Calculated properties

WC predicts that AlCrF6 (P4/mmm) (spins 120° spiral) has a largest spin moment on one atom of 2.688 μB and an energy relative to the parallel start of -43.38 meV per Cr atom.

optB88-vdW predicts that InSc3STe5 (Cm) has a formation energy of -1.16 eV/atom.

DFT-HSE06 predicts that NiAs-type SnIr (P6_3/mmc) (+0.75% biaxial strain in the (11-20) plane) has a volume of 19.4 Å³/atom. As measured, unstrained SnIr (P63/mmc) has a volume of 19.05 Å³/atom (diffraction).

SevenNet-l3i5 (machine-learned potential) predicts that NbGdS4 (C2/c) has a volume of 22.4 Å³/atom.

DFT-PBEsol predicts that Cu4InGaAl2S8 (Amm2) (+1% uniaxial strain along [100]) has a calculated smallest direct gap of 0.602 eV.

PET-MAD-S 1.6 (machine-learned potential) gives In4N2PAs (Amm2) a volume of 20.7 Å³/atom.

DFT (LDA) gives Mo2NbO6 (P4_2/mnm) (+3% biaxial strain in the (100) plane) a density of states within about 0.4 eV of the Fermi level of 0.384 states/eV per atom.

HSE06+D3(BJ) predicts that SnIrSe4 (P2/m) has a bulk modulus of 76 GPa.

AM05 predicts that PbSrCu2Lu2Te6 (Amm2) has a calculated band gap of 0.67 eV.

PET-OMat-S (machine-learned potential) predicts that AgCo3Fe (Cmcm) has a formation energy of 0.24 eV/atom.

DFT-r2SCAN predicts that Ti4O5 (I4/m) (+1% biaxial strain in the (001) plane) has a strain normal to the (001) plane of -0.456 %.

DFT-PBEsol gives CoRu7 (Fm-3m) a volume of 13.0 Å³/atom.